r2SCAN0 run on rock-salt europium(II) telluride finished: single-crystal elastic constant C33 = 90.1 GPa, single-crystal elastic constant C44 = 17.1 GPa, single-crystal elastic constant C66 = 17.1 GPa; vs expt.: C44 = 16.3 GPa (single crystal, 77.6 K, ultrasonic velocities)
r2SCAN+rVV10 run on scheelite-type potassium periodate finished: V/N = 16.6 A^3/atom; vs expt.: volume = 17.49 Å³/atom (diffraction)
vdW-DF2 run on CsMnBr3 (space group P63/mmc) finished: V/N = 35.0 A^3/atom; vs expt.: volume = 32.76 Å³/atom (diffraction)
DFT-LDA run on monoclinic K2EuGeSe5 (space group P21/c) finished: theoretical E_gap = 0.14 eV; vs expt.: band gap = 1.84 eV (monoclinic)